Simulation summary

At the r2SCAN meta-GGA level, niccolite (NiAs) shows an average volume per atom of 14 Å³ per atom. Experimentally, it has a volume of 14.07 Å³/atom (diffraction).
At the rVV10 level, monoclinic C4H10N2O4 (space group P21/c) (remark: doubtful) shows a hole effective mass (harmonic mean over directions) of 3.100 m0.
At the PET-OMat-S (machine-learned potential) level, tetragonal Y3CoO (space group P4/mbm) shows an average volume per atom of 21 Å³ per atom.
According to PET-OMat-S (machine-learned potential), trigonal Sn7Ge4Pb (space group P3m1) (remark: without LO-TO splitting) has an ω_max(Γ) of 209 cm^-1.
According to TM, cubic CoPt7 (space group Fm-3m) (magnetic ordering: ferromagnetic) has an electronic DOS in a window of about ±0.4 eV centered on the Fermi energy of 1.073 states/eV per atom, a spin polarization near E_F of -15.72 % and a maximum local spin moment of 2.215 Bohr magnetons.
According to r2SCAN+D3(BJ), HgGaBr4 (space group P-1) (+4.5% biaxial strain in the (001) plane, other dimensions held) has a strain energy of 7.052 meV atom⁻¹ and a mean in-plane stress σ_∥ (positive = tensile) of 0.722 GPa.
At the PBE0 level, monoclinic AsS2 (space group C2/m) (at the lattice parameters of SbS2) shows a computed minimum direct band gap of 2.537 eV.
According to r2SCAN0, tetragonal AgGaS2 (space group P-4m2) has a computed VBM–CBM gap of 2.9 eV. Experiment gives AgGaS2 (I-42d) a band gap of 2.56 eV.
At the PET-OMAD-S (machine-learned potential) level, orthorhombic Sn2BAs (space group Cmcm) shows an average volume per atom of 20 Å³ per atom.
At the SCAN+rVV10 level, BaMg2LaFe (space group Imma) (C2/m order) shows a computed VBM–CBM gap of 0.0 eV.
At the DFT (PBEsol) level, CrMoF6 (space group R-3) shows a maximum local spin moment of 3.024 Bohr magnetons.
At the vdW-DF-cx level, orthorhombic Sr2SnSb2 (space group Cmc21) shows a formation energy per atom of -0.9 eV per atom.
At the DFT (PBEsol) level, infinite-layer YNiO2 shows an electronic DOS in a window of about ±0.2 eV centered on the Fermi energy of 0.318 states/eV per atom, a mean magnitude of the group velocity on the Fermi surface of 5.003 10⁵ m/s, a spin polarization near E_F of -6.90 %, a G_VRH of 81.08 GPa, a VRH Young's modulus of 211.9 GPa and a stiffness matrix element C11 of 405.9 GPa.
At the SevenNet-0+D3(BJ) (machine-learned potential) level, rhombohedral ScInGaAlSe6 (space group R3) shows an average volume per atom of 23 Å³ per atom.
At the HSE06 hybrid DFT level, hexagonal Mg2NiAl (space group P63/mmc) shows an average volume per atom of 17 Å³ per atom.
According to MACE-MPA-0 (machine-learned potential), HfRh4In2Si (space group P4/mmm) has an average volume per atom of 16 Å³ per atom.
According to HSE06+D3, trigonal SnPt2SSe5 (space group P3m1) ((0001) biaxial strain, ε = -2.4%) has a computed minimum direct band gap of 1.673 eV, a strain energy of 14.50 meV atom⁻¹ and a mean in-plane stress σ_∥ (positive = tensile) of -4.326 GPa.
According to DFT-LDA, SrSn3Ti4O12 (space group Amm2) (remark: doubtful: it includes the strain energy of another functional's geometry) has a formation energy per atom of -2.9 eV per atom.
At the r2SCAN meta-GGA level, orthorhombic UIrPb2 (space group Immm) (remark: doubtful: it relaxed to a cell whose proportions differ from the given one's by over 8%) shows a computed VBM–CBM gap of 0.0 eV.
According to DFT (PBEsol), Ag4CuCl5 (space group R3m) (remark: doubtful: the gap is so narrow that the bands may be inverted) has a hole effective mass (harmonic mean over directions) of 1.053 m0.
At the DFT-LDA level, tetragonal Ca2CrO3Cl (space group P4/nmm) shows a lowest zone-center optical phonon frequency (negative if imaginary) of 27.74 cm^-1.
According to r2SCAN+D3(BJ), monoclinic SnZnO2 (space group P21/m) (5 GPa) has an average volume per atom of 14 Å³ per atom.
According to TASK, monoclinic CdBH5 (space group C2/c) (at the lattice parameters of ZnBH5) has a computed minimum direct band gap of 3.877 eV.
According to r2SCAN meta-GGA, cubic CoW (space group Pm-3m) (remark: not the ground state) has a magnetic moment per atom of 1.2 μB per atom.